First-principles data

[MACE-MPA-0 (machine-learned potential)] rock-salt AgCl (Fm-3m), +0.8% uniaxial strain along [001]: energy relative to the unstrained cell = 0.043 meV/atom, uniaxial stress, positive in tension = 0.076 GPa
[r²SCAN] rhombohedral magnesium silicon nitride (R3m), cell parameters taken from MgGeN2: computed band gap = 1.53 eV [experiment: unstrained MgSiN2 (wurtzite-type superstructure, orthorhombic, Pna21): band gap = 5.6 eV (powder, X-ray absorption and emission spectroscopy)]
[r²SCAN] monoclinic GaSc4YN6 (Cm): mean electron effective mass = 0.28 electron masses
[r²SCAN] trigonal Zr2HfO6 (P-3m1): volume = 10.9 Å³ per atom
[r²SCAN+rVV10] La2LuAl3O9 (P-3m1) (remark: doubtful: it includes the strain energy of another functional's geometry): formation energy = -3.68 eV per atom
[PBE+U] monoclinic VMnO3F2 (P21/m): formation energy = -2.42 eV per atom
[PBE] rhombohedral V2Ti2WC5 (R3m), (0001) biaxial strain, ε = +0.8%: strain normal to the (0001) plane = -0.497 %
[PBEsol] monoclinic PdCrOSe (Pm), +1.5% [100] uniaxial strain: density of states within about 0.4 eV of the Fermi level = 0.589 states/eV per atom, largest spin moment on one atom = 2.661 μB